At the r²SCAN+rVV10 level, monoclinic (P21/c) HfO2 with Gd on 12.5% of the cation sites and compensating vacancies on 3.12% of the O sites (clamped to the polar phase's (001) plane at -2% biaxial strain, in its own lowest orientation, one quasi-random Hf28Gd4O62 cell) shows a mean Gd charge state from Bader partitioning, positive for electron loss of 2.19 e, a mean Hf charge state from Bader partitioning, positive for electron loss of 2.70 e and a mean O charge state from Bader partitioning, positive for electron loss of -1.36 e.

According to r²SCAN+rVV10//rev-vdW-DF2, Ti(HCl)NCl3* → TiNCl3* + HCl* on N/Ti-terminated TiN(100) (remark: the same calculation in rev-vdW-DF2 missed its lab check; freeing the products takes more than this barrier; only an estimate, as no saddle converged; a reactant or product has no intact minimum) has a forward activation barrier from the adsorbed reactant of 0.25 eV.

According to collision-limit rate theory on r²SCAN-D4//ωB97X-D3(BJ), the gas-phase proton-transfer reaction RhCl3 + CH3OH → Rh(CH3O)Cl2 + HCl (remark: the same calculation in ωB97M-V missed its lab check on rates; no saddle was found, and the real rate may be far lower; a ground state's spin is unsure) has a base-10 logarithm of an upper limit to the limiting high-pressure rate constant k∞ in cm³ molecule⁻¹ s⁻¹ at 100 °C of -10.2, a base-10 logarithm of an upper limit to the limiting high-pressure rate constant k∞ in cm³ molecule⁻¹ s⁻¹ at 200 °C of -10.2, a base-10 logarithm of an upper limit to the limiting high-pressure rate constant k∞ in cm³ molecule⁻¹ s⁻¹ at 300 °C of -10.1 and a base-10 logarithm of an upper limit to the limiting high-pressure rate constant k∞ in cm³ molecule⁻¹ s⁻¹ at 400 °C of -10.1.

According to ωB97X-D3(BJ), the oxygen-transfer redox reaction CuCl(g) + N2O(g) → CuOCl(g) + N2(g) has a transition-state entropy at 298 K and 1 bar (relative to the separated reactants, triplet path, step 2 of 2) of -99.6 J/(mol K) and a zero-point contribution to the transition-state enthalpy (relative to the separated reactants, triplet path, step 2 of 2) of -10.0 kJ/mol.

At the binary-encounter-Bethe (BEB) theory on Hartree-Fock orbitals with an ωB97M-V threshold level, gaseous CoOI (name: iodooxocobalt) (remark: not checked against measurements; its ionization threshold is unsure; Hartree-Fock's electronic state may differ from DFT's) shows a total ionization cross section at an incident electron energy of 10 eV of 0.106 Å², a total ionization cross section at an incident electron energy of 12 eV of 0.946 Å², a total ionization cross section at an incident electron energy of 15 eV of 2.46 Å², a total ionization cross section at an incident electron energy of 20 eV of 4.58 Å², a total ionization cross section at an incident electron energy of 30 eV of 7.14 Å² and a total ionization cross section at an incident electron energy of 50 eV of 8.93 Å².

According to r2SCAN, the [001] symmetric tilt grain boundary Σ17(410) of fcc rhodium has a shortest rhodium-rhodium distance of 2.42 Å.

According to optB88-vdW//rev-vdW-DF2, CCHCH2CCCH2CH2CO adsorbed on Ru(0001) (remark: the same calculation in rev-vdW-DF2 missed its lab check) has a formation energy taking CH4(g), H2O(g) and H2(g) as reference states of 6.58 eV.

According to r2SCAN, Mo substituting for Si at the Σ11 (113)[1-10] symmetric tilt grain boundary in fluorite CoSi2 (2.13 solute atoms per nm²) has a min. Mo-Co interatomic distance, d_min of 2.32 Å, a min. Mo-Si interatomic distance, d_min of 2.58 Å and an additional expansion perpendicular to the boundary plane vs. the clean boundary of 0.04 Å.

According to scalar-relativistic ωB97M-V, an isolated neutral Al–Y atom pair (lowest electronic state found, head-on collision, by centre-of-mass energy) (remark: not checked against measurements) has a closest-approach distance at 1 eV of 2.146 Å, a closest-approach distance at 3 eV of 1.926 Å, a closest-approach distance at 10 eV of 1.606 Å, a closest-approach distance at 30 eV of 1.326 Å, a closest-approach distance at 100 eV of 1.020 Å and a closest-approach distance at 300 eV of 0.735 Å.

According to r²SCAN + Boltzmann transport with a constant mean free path, C54 TiSi2 (space group Fddd, #70) (r2SCAN structure, axes a < b < c) (remark: not checked against measurements) has a transverse Lorentz-force magnetoresistance Δρ/ρ (mean over three axes, B × MFP = 100 T nm) of 0.57 %, a transverse Lorentz-force magnetoresistance Δρ/ρ (mean over three axes, B × MFP = 1000 T nm) of 24 %, an ordinary (orbital) longitudinal magnetoresistance averaged over three axes at a field–mean-free-path product of 100 T nm of 0.27 % and an ordinary (orbital) longitudinal magnetoresistance averaged over three axes at a field–mean-free-path product of 1000 T nm of 10 %.

According to rev-vdW-DF2 on r²SCAN+rVV10 geometries, the reaction Si-O + HBr → Si-Br + H-O of one molecule with one Si-O bond in organosilicate glass (SiCOH) with CH2 as a quarter of its bridges (modelled as Si32C16O48H32) (lowest found in a search over such bonds) (remark: the same calculation in r2SCAN+rVV10 missed its lab check on reaction energies; the glass is a bond-switching model) has a product-state energy with the free molecule plus empty glass as the zero of energy (negative = more stable) of -0.02 eV.

At the r²SCAN+rVV10 level, the reaction C2H2(g) → C2H2* (addition to dangling bonds; one C atom bonds to each site) at two top atoms that surface each other across a trough (bare Si and bare Si) on H/Si(110) surface, H-covered everywhere but the reaction site (1.25 nm² cell) (remark: not checked against measurements) shows a ΔE_ads before reaction (negative if bound) of -0.15 eV and a reaction energy with the separated reactants as the zero of energy, to the product of -3.00 eV.

According to r²SCAN+rVV10 on rescaled rev-vdW-DF2 geometries, a layer of atomic N on the Ni/Si-terminated NiSi(111) surface (axes b < a < c, 5.2 N atoms/nm²) (remark: the same calculation in rev-vdW-DF2 missed its lab check on pure metals; the layer reconstructs the surface, and other reconstructions may be lower) has a mean adsorption energy per N atom (N taken from gaseous NH3 minus 3/2 H2, negative if exothermic) of 0.09 eV.

At the r²SCAN with a full core hole level, an O atom (neighbours Ga at 1.80 Å (which has 3 O), Ga at 1.86 Å (4 O), Zn at 2.01 Å (4 O); 2.18 Å from the defect) at an O vacancy (charge +2; the missing O was bonded to 1 In, 1 Ga and 1 Zn; nearest metals Zn at 1.9 Å, In at 2.2 Å, Ga at 2.5 Å, Ga at 3.2 Å and Ga at 3.3 Å) in a-InGaZnO4 at a low density of 4.75 g/cm³ (remark: such values missed their lab check; a learned potential made the glass) shows a defect-induced shift of the same atom's O K-edge onset of 0.20 eV and an O K-edge XAS spectral centroid relative to that of the same atom in the absence of the defect of 0.01 eV.

At the PBE0-D3(BJ)/SMD//B3LYP-D4 level, the aqueous cleavage of the Si-Ge bond of Si(GeH3)(OH)2-GeH3 (a cluster model of SiGe) by HF with H3O⁺ (3 further explicit waters, etchant at 1 mol/L, its parts already together, associative path) (remark: this method missed its lab check) shows a ΔGRC relative to isolated reactants (T = 25 °C) of 11.0 kJ mol⁻¹, a G(TS1) − G(separated reactants) for Si–F bond formation with H transfer at 25 °C of 68.5 kJ mol⁻¹, a G(first intermediate, adduct) − G(separated reactants) at 25 °C of 62.7 kJ mol⁻¹, a free energy of the second transition state (Si–Ge bond breaking) relative to the isolated reactants at 25 °C of 78.6 kJ mol⁻¹, a ΔG of the second intermediate vs. separated reactants (bond broken, new group bound to the center, 25 °C) of 61.8 kJ mol⁻¹ and a Gibbs energy ΔG of the post-reactive complex relative to the reactants at infinite separation (25 °C) of -80.1 kJ mol⁻¹.

Experiment gives AlHf (Cmcm) a = 3.253, b = 10.831, c = 4.282 Å (quoted from Edshammar, on the paper's own axes). At the r2SCAN level, CrB-type AlHf (axes a < c < b) shows a unit-cell edge length a of 3.250 Å, a b lattice parameter of 10.820 Å and a c of 4.271 Å.